Simulation summary

r2SCAN+rVV10 run on cubic SnGe₇Te₈ in Fm-3m, No. 225 finished: average volume per atom = 26.9 Å³ per atom
a photovoltaic cell's simulation (drift-diffusion, with HSE06's gap and AMSET on r2SCAN's bands) run on tetragonal Pt₂SeS in P-4m2, No. 115 finished: PCE under a 520 nm laser = 30.5 %, FF (laser, λ = 520 nm) = 82 %, J_sc/P_in (520 nm laser) = 414 mA/W, open-circuit voltage (V_OC) at a laser wavelength of 520 nm = 0.90 V
r2SCAN+U run on triclinic MgNiAs₂O₆ in P1, No. 1 finished: largest atomic magnetic moment = 1.68 μ_B, E(lowest non-FM order) − E(FM) = -7 meV per magnetic atom
HSE06 run on tetragonal Li₃Ni₄SbO₈ in I4/mmm, No. 139 finished: largest atomic magnetic moment = 1.68 μ_B, spontaneous magnetization = 0.00 T, E(lowest non-FM order) − E(FM) = -111 meV per magnetic atom
the RPA on the bulk modulus (on r2SCAN's orbitals) run on rock-salt germanium(II) telluride finished: random phase approximation (RPA) bulk modulus B = 55.6 GPa [experiment: GeTe (R3m): bulk modulus 35 GPa (synchrotron powder XRD in a diamond anvil cell)]
r2SCAN run on orthorhombic Pd₂B in Pnnm, No. 58 finished: net magnetization = 0.00 μB/atom
r2SCAN run on orthorhombic Ag₈Se in Cmmm, No. 65 finished: rigidity modulus = 23 GPa, Young's modulus E = 63 GPa
r2SCAN run on trigonal GdMg₅Sb₄ in P-3m1, No. 164 finished: theoretical density = 4.72 g/cc, E_compound − E_competing phases = 32 meV atom⁻¹, cohesive energy = 2.90 eV atom⁻¹, Fermi-level density of states = 0.28 per eV per atom